Computed values

| crystal | space group | case | experimental value | theory | remark | result |
|---|---|---|---|---|---|---|
| S5SeSn3 | P3m1, trigonal | biaxially strained by -1.5% in the (0001) plane | - | HSE06@PBE | - | computed band-gap energy 1.3 eV |
| rock-salt LaP | Fm-3m | - | - | r2SCAN meta-GGA | - | Voigt–Reuss–Hill shear modulus 48.02 GPa; Hill-averaged Young's modulus 119.1 GPa; elastic stiffness constant C11 169.4 GPa; elastic stiffness constant C12 30.02 GPa; elastic stiffness constant C44 37.29 GPa; ν_VRH 0.240 |
| γ-GaSe | R3m | -0.75% biaxial strain in the (0001) plane | unstrained GaSe (R3m): band gap 2.0 eV | PBEsol0 | - | computed band-gap energy 2.3 eV |
| ordered PtGe0.25Si0.75 | Pmc2_1, orthorhombic | uniaxial [010] strain of -2% | - | r2SCAN meta-GGA | - | energy relative to the unstrained structure 3.869 meV/atom; σ (uniaxial, tension positive) -3.716 GPa |
| O6Pb2TaY | P4/mmm, tetragonal | 8 GPa | - | DFT (PBE) | - | volumetric strain -4.937 % |
| antiperovskite Sc3InN | Pm-3m | - | a = 4.45 Å (powder) | DFT (PBEsol) | - | theoretical density 5.071 g/cm3; ⟨dNN⟩ 2.393 Å; lattice parameter a 4.420 Å; average distance from the Sc site to its 2 nearest neighbors 2.210 Å |
| BaAl2ZrO6 | P4/mmm | - | - | rSCAN | - | hole conductivity effective mass (directional harmonic mean) 1.883 m_0 |
| GeN8Si2Sn3 | Pm, monoclinic | biaxially strained by -0.75% in the (100) plane | - | DFT (PBEsol) | - | energy relative to the unstrained structure 1.417 meV/atom; direction-averaged in-plane stress σip (positive for tension) -2.131 GPa |
| CHf2N2Ti | P-3m1, trigonal | - | - | DFT (PBE) | doubtful: it includes the strain energy of another functional's geometry | ΔEf -1.4 eV/atom |
| Al2C2Sc2Si | R3m, rhombohedral | - | - | SevenNet-0 (machine-learned potential) | - | bulk modulus K 110 GPa |
| In4SSeTe2 | - | 2D sheet | - | HSE06@PBE | doubtful | VBM depth below vacuum 5.7 eV |
| CoAl4 | R-3m | - | - | DFT (PBE) | - | density of states within about 0.2 eV of the Fermi energy 0.491 states/eV per atom; electron spin polarization in an energy window around EF -19.25 %; maximum local spin moment 0.624 μ_B; free-carrier plasma energy averaged over all directions 7.147 eV; ωp (basal plane) 7.005 eV; free-carrier plasma energy in the c direction 7.424 eV |
| AlO6Y3 | R-3, rhombohedral | - | - | r2SCAN meta-GGA | - | ΔEf -3.6 eV/atom |
| C2N2Ti3V | Cm, monoclinic | - | - | DFT (PBEsol) | - | V/N 9 Å3/atom |
| AlLaO8Ta2 | C2, monoclinic | +2% (100) biaxial strain, out-of-plane dimension fixed | - | HSE06 hybrid DFT | - | computed band-gap energy 4.9 eV |
| BiSbSeTe2 | R3m, rhombohedral | - | - | PET-MAD-S 1.6+D3(BJ) (machine-learned potential) | - | ΔEf -0.3 eV/atom |